{"formula": "SrPb₃", "sg": "P6₃/mmc", "xc": "LDA", "theoretical band gap [eV]": 0.00, "experiment": "SrPb3 (Pm-3m): band gap 0 eV (a metal, no gap)"}
{"formula": "Sr2NF", "sg": "Fd-3m", "xc": "r²SCAN", "energy of formation [eV per atom]": -2.07}
{"formula": "Tl2CuBeCl6", "sg": "P21/m", "xc": "r2SCAN+rVV10", "density [g/cm³]": 4.64, "energy above competing phases [meV/atom]": 22, "cohesive energy [eV/atom]": 3.31}
{"formula": "InMo₃Te₃", "sg": "P6₃/m", "xc": "a Pourbaix diagram (r2SCAN, with tabulated energies of ions and oxides)", "share of its atoms other than O and H that dissolve or leave as gas at pH 0 and 0 V [%]": 57, "volume of the solids with oxygen that it turns into at pH 0 and 0 V, over its own": 0.0, "driving force to decompose in water at pH 0 and 0 V [eV per atom]": 0.74}
{"formula": "Ba₂AsP₅", "sg": "P1", "xc": "r2SCAN+rVV10", "net moment [μB per atom]": 0.00}
{"formula": "Ca₃Bi₂", "sg": "Cmc2₁", "xc": "r2SCAN+rVV10", "net moment [μB per atom]": 0.00}
{"formula": "CsC₂N₃", "sg": "P1", "xc": "r2SCAN+rVV10", "volume [Å³ per atom]": 15.8}
{"formula": "Pb₂CdRuO₆", "sg": "C2/m", "xc": "r²SCAN", "density [g/cm³]": 8.91, "energy above competing phases [meV/atom]": 48, "cohesive energy [eV/atom]": 4.17, "states at Fermi level [per eV per atom]": 0.20}
{"formula": "CsCr2F6", "sg": "Imma", "xc": "PBE+U", "largest atomic moment [μB]": 3.10, "magnetisation [T]": 0.53, "lead of parallel spins over the best other order [meV per magnetic atom]": 4}
{"formula": "Nb₂V₃MoFe₃", "sg": "Imma", "xc": "r²SCAN", "density [g/cm³]": 7.96, "energy above competing phases [meV/atom]": 91, "cohesive energy [eV/atom]": 5.19, "states at Fermi level [per eV per atom]": 0.75}
{"formula": "Fe₃V₂WO₁₂", "sg": "Cc", "xc": "r2SCAN+U", "density [g/cm³]": 5.64, "energy above competing phases [meV/atom]": 44}
{"formula": "BiCoO₃", "sg": "Cc", "xc": "r2SCAN+U", "energy of formation [eV per atom]": -1.22}